First-principles data

| formula | symmetry | system | method | calculated E$_{gap}$ [eV] | experiment |
|---|---|---|---|---|---|
| 1T-SnSe$_2$ | P-3m1 | - | LDA | 0.19 | band gap 1.0 eV (n-type) |
| NaLiS2 | C2/m | (010) surface, 11.4 Å film | PBE | 1.15 | - |
| rhombohedral SnBeAs$_2$ | R3m | (11-20) face, 5.9 Å slab | LDA | 0.00 | - |
| BN | Fmm2 | sheet, 2 layers | LDA | 3.94 | BN (hexagonal, P63/mmc): band gap 5.9 eV (monolayer, 298 K, approximate value) |
| orthorhombic Ag$_2$S | Cmcm | (010) face, 3.5 Å slab | HSE06@PBE | 3.40 | bulk Ag2S (α, P21/c): band gap 0.9 eV (bulk, approximate value) |
| orthorhombic SiGe | Iba2 | - | r²SCAN+rVV10 | 0.00 | Si0.5Ge0.5 (alloy, amorphous): optical gap 1.43 eV (film, hydrogenated a-Si,Ge:H, about 50 at.% Ge, magnetron sputtered, Tauc plot) |
| AlSb | - | (110) face, 4.4 Å slab | PBE | 1.43 | bulk AlSb (sphalerite, F-43m): band gap 1.6 eV (298 K) |
| rhombohedral Sb$_2$SeTe$_2$ | R3m | ultrathin sheet, 2 ML | HSE06@PBE | 0.61 | bulk Sb2SeTe2 (alloy, R-3m): band gap 0.42 eV (98 K, FTIR) |